C8H6Cl2N2 (Pca21): calculated and measured properties

Band gap
- calculated, MS-PBEl: 3.42 eV
- calculated, r2SCAN+D3(BJ): 3.33 eV
- calculated, r2SCAN+rVV10: 3.31 eV
- calculated, rev-vdW-DF2: 3.07 eV
- calculated, LDA: 3.02 eV
- calculated, DD-r2SCANH: 5.41 eV
- calculated, HSE06+D3: 4.17 eV
- calculated, rVV10: 2.99 eV
- expt.: 3.8 eV (optical gap, single crystal, along b, 294 K, polarized transmittance)

Volume
- calculated, rVV10: 11.01 Å³/atom
- calculated, r2SCAN+D3(BJ): 11.04 Å³/atom
- calculated, HSE06+D3: 11.46 Å³/atom
- calculated, PET-MAD-S 1.6+D3(BJ) (machine-learned potential): 11.2 Å³/atom
- expt.: 11.31 Å³/atom (293 K, diffraction)